Calculated properties

At the DFT (PBEsol) level, orthorhombic ordered Sc0.25Ga0.25Al0.5N (Pmm2, #25) shows a shear modulus (Hill average) of 171.1 GPa and a Young's modulus (Hill average) of 412.8 GPa.

At the PBE+D3(BJ) level, a 2D sheet of hexagonal tungsten sulfide WS2 (P6_3/mmc, #194) (3 layers) shows an ionization energy of 5.1 eV. When WS2 (R3m) is measured, the ionisation energy is 5.74 eV (film, 1 layer).

At the DFT (PBE) level, trigonal yttrium scandium indium nitride YScInN3(11-20) (P3m1, #156) (10.0 Å film) shows a calculated smallest direct gap of 1.026 eV.

At the rev-vdW-DF2 level, a 2D sheet of monoclinic molybdenum rhenium sulfide MoReS4 (Pm, #6) (1 layer) shows a cleavage energy of 0.4 J/m2.